DFT results

Calculations on a neutral hafnium monovacancy in Hf2Zr2C3N (R-3m) (simulation box of 32 atoms) with DFT-r2SCAN yield a mean outward displacement of first-shell atoms from the defect site of 0.123 Å and a maximum host-atom displacement Δr_max of 0.145 Å.
With DFT (LDA), we obtain for theta-Al2O3 (remark: doubtful: it includes the strain energy of another functional's geometry) a ΔEf of -3.44 eV atom⁻¹. Experimentally, Al2O3 (α, R-3c) has a formation enthalpy of -1675.7 kJ/mol.
Calculations on platinum at the cobalt position in Fe7Co (Im-3m) (1-in-4 replacement) with DFT (LDA) yield a substitution energy of 0.19 eV.
Calculations on arsenic at the sulfur position (next to 3 Cd and 1 Zn) in CdZnSSe (P3m1) (1-in-8 replacement) with DFT-HSE06 (remark: doubtful) yield a calculated largest gap near EF of 1.425 eV, a M_tot per cell of 0.000 μ_B and a maximum site-projected spin moment of 0.000 μ_B. In experiments on Cd0.5Zn0.5S0.5Se0.5 (wurtzite, P63mc), the band gap is 2.45 eV (film, 300 K, optical transmission).
Calculations on the (11-20) surface of InGaZnO4 (R3m) (6.6 Å film) with revPBE+D3(BJ) yield an EA of 4.50 eV.
Calculations on Mg4ZnO5(010) surface (Immm) (8.4 Å thick film) with HSE06@PBE yield a VBM depth below vacuum of 6.32 eV.
With DFT-PBEsol, we obtain for RuNiGe2(010) surface (Pmc2_1) (18.5 Å thick film) an electron work function of 4.41 eV.
With PBE+D3(BJ), we obtain for Al2PAs(11-20) surface (R3m) (7.9 Å thick film) an EA of 4.27 eV.